Simulation summary

Crystal	Symmetry	experiment	Theory	Calculated band gap [eV]
IrPtSnP	I4mm	-	DFT-r2SCAN	0.0
InCl3	C2/m	-	r2SCAN+rVV10	4.1
TlCaI3	Cmcm	-	r2SCAN+rVV10	3.6
SrGaSiH	P3m1	-	DFT-HSE06	0.9
Na2SnCl6	R-3	-	DD-RSH-CAM with spin-orbit coupling	6.6
YAgSe2	Pnma	-	DD-r2SCANH with spin-orbit coupling	3.0
Tl2CuInCl6	R3	-	r2SCAN+rVV10	1.9
Cs2Pd3Hg5	R-3m	-	DFT-r2SCAN	0.0
TaFeP	Pnma	-	DFT-r2SCAN	0.0
HP1-SiS2	P2_1/c	-	DD-r2SCANH	5.2
HfTeSe	Pnma	-	DFT-r2SCAN	0.2
LaRhGe3	I4mm	band gap = 0 eV (a metal, no gap)	DFT-r2SCAN	0.0